Simulation summary

evGW@r2SCAN run on yttrium scandium aluminum oxide (Y2ScAlO6) (No. 12) finished: calculated band gap Eg = 6.82 eV
DFT (LDA) run on gallium lutetium oxide (GaLuO3) (No. 160) finished: calculated band gap Eg = 1.45 eV
HSE12 run on In2O2Te (No. 139) finished: calculated band gap Eg = 0.00 eV
mBEEF run on lead mercury zinc sulfide (Pb3HgZnS5) (No. 160) finished: calculated band gap Eg = 1.06 eV
DFT-HSE06 run on yttrium scandium indium nitride (YScInN3) (No. 44), +1.5% [001] uniaxial strain finished: calculated band gap Eg = 2.21 eV
GW (G0W0 from r2SCAN) run on La3NbO7 (Cmcm) finished: calculated band gap Eg = 4.61 eV; vs experimental value: La3NbO7 (phase not stated): band gap 3.9 eV (powder)
HSE12 run on NbW3Se7Te (No. 156) finished: calculated band gap Eg = 0.00 eV
DFT-HSE06 run on intermetallic CoNi2Cu3Al6 (No. 6), +3% isotropic strain within the (001) plane finished: calculated band gap Eg = 0.00 eV
DFT-r2SCAN run on TiIrCu4 (F-43m), +2.4% biaxial strain in the (001) plane finished: calculated band gap Eg = 0.00 eV
DFT-HSE06 run on SrP6 (Fddd), at 1 GPa finished: calculated band gap Eg = 0.00 eV
DFT-HSE06 run on Rb3CrO8 (I-42m) finished: calculated band gap Eg = 3.96 eV
DFT-HSE06 run on elpasolite Cs2NaTbCl6 finished: calculated band gap Eg = 6.24 eV; vs experimental value: Cs2NaTbCl6 (Fm-3m): optical gap 5.08 eV (nanostructure, UV-vis absorption)